DFT results

At the PBEsol level, MnNiTe2 in R-3m shows a lattice constant a of 3.795 Å, a lattice constant c of 18.92 Å, a density of 7.788 g/cm³ and a mean distance to the nearest neighbour of 2.667 Å. According to PBEsol, Ca2CuO3 in Immm has a lattice constant a of 3.236 Å, a lattice constant b of 3.781 Å, a lattice constant c of 12.04 Å, a density of 4.323 g/cm³ and a mean distance to the nearest neighbour of 2.038 Å. When it is measured, a = 3.259, b = 3.779, c = 12.239 Å (diffraction, on the paper's own axes) and the density is 4.21 g/cm³ (single crystal, X-ray density). According to PBEsol, BiBO3 in Pnma (at 3 GPa) has a lattice constant a of 5.629 Å, a lattice constant b of 5.046 Å, a lattice constant c of 7.989 Å, a density of 7.838 g/cm³, a mean distance to the nearest neighbour of 1.569 Å and a mean distance from the Bi site to its 9 nearest neighbours of 2.518 Å. At the r2SCAN+rVV10 level, CaSn2ZnO4 in P4mm (at 2 GPa) shows a lattice constant a of 3.904 Å, a lattice constant c of 7.508 Å, a density of 5.904 g/cm³ and a mean distance to the nearest neighbour of 2.121 Å. At the PBE level, Ga2AlP3 in Imm2 shows a lattice constant a of 3.896 Å, a lattice constant b of 11.68 Å, a lattice constant c of 5.505 Å, a density of 3.437 g/cm³, a mean distance to the nearest neighbour of 2.382 Å and a shortest distance from Al to its first shell of neighbours of 2.381 Å. At the PBEsol level, Cd3ZnS2Se2 in P3m1 shows a lattice constant a of 4.115 Å, a lattice constant c of 13.65 Å, a density of 5.183 g/cm³ and a mean distance to the nearest neighbour of 2.500 Å. At the r²SCAN level, Sc2CO in R-3m shows a lattice constant a of 3.243 Å, a lattice constant c of 15.88 Å, a density of 4.061 g/cm³, a mean distance to the nearest neighbour of 2.277 Å, a shortest distance from O to its first shell of neighbours of 2.326 Å and a longest distance from O to its first shell of neighbours of 2.326 Å. According to PBEsol, In4Ga2P3Sb2As in Cm has a lattice constant a of 13.91 Å, a lattice constant b of 4.219 Å, a lattice constant c of 12.02 Å, a density of 5.241 g/cm³, a mean distance to the nearest neighbour of 2.515 Å and a β of the conventional cell of 114.9 °.